Calculated properties

Formula & Space group & Case & Method & Remark & Result & measured \\
\hline
Ta2GaC MAX phase & P63/mmc & - & r²SCAN & - & Wulff shape elongation 1.25; flatness of the equilibrium crystal shape 1; relative area of the most exposed facet family in the Wulff construction 50 %; weighted surface energy of the Wulff shape 2.31 J/m2; energy of formation for a particle 5 nanometres in size -0.314 eV/atom; Wadell sphericity of the Wulff polyhedron 0.93 & - \\
scheelite-type WBaO$_{4}$(112) surface & I4$_{1}$/a & - & r²SCAN & - & surface formation energy 0.5 J/m2 & - \\
CuMgO2 & C2/m & (10-1) surface & RPBE & relaxed again to a volume 10% larger than its try's & RPBE ΔE$_{ads}$(*N) 2.21 eV & - \\
Ga$_{2}$Te$_{5}$ & C2/m & - & HSE06 & - & calculated min. direct gap 1.39 eV; bandgap calculated with spin–orbit coupling (SOC) 1.15 eV & Ga2Te5 (I4/m): smallest direct gap = 1.36 eV (film, optical absorption corrected for scattering) \\